Calculated properties

Within PBE+D2, c-boron nitride is found to have a volume per atom of 5.9 Å^3/atom. In experiments on it, the volume is 5.91 Å³/atom (diffraction).

Within r2SCAN meta-GGA, Zr2Ni [I4/mcm] is found to have a volume per atom of 18.3 Å^3/atom. Experimentally, it has a volume of 18.47 Å³/atom (diffraction).

Within revTPSS, sodium hydride (NaH) [Fm-3m] is found to have a volume per atom of 13.7 Å^3/atom. Experimentally, NaH (Fm-3m) has a volume of 14.53 Å³/atom (diffraction).

Within DFT-LDA, rock-salt tin(II) telluride [Fm-3m] is found to have a volume per atom of 30.5 Å^3/atom. In experiments on SnTe (Fm-3m), the volume is 31.55 Å³/atom (diffraction).

CaWO4 [I41/a] was studied in DFT (PBEsol), where its volume per atom equals 12.8 Å^3/atom. Measurements on it find a volume of 13.02 Å³/atom (298 K, diffraction).

Within optB88-vdW, InBN2 [P-4m2] is found to have a volume per atom of 10.3 Å^3/atom.

Ta2VB6 [R-3m] was studied in DFT (PBEsol), where its volume per atom equals 8.7 Å^3/atom.

Within r2SCAN meta-GGA, zinc(II) selenide (ZnSe) [P6_3/mmc] is found to have a volume per atom of 19.0 Å^3/atom. Measurements on ZnSe (F-43m) find a volume of 22.76 Å³/atom (diffraction).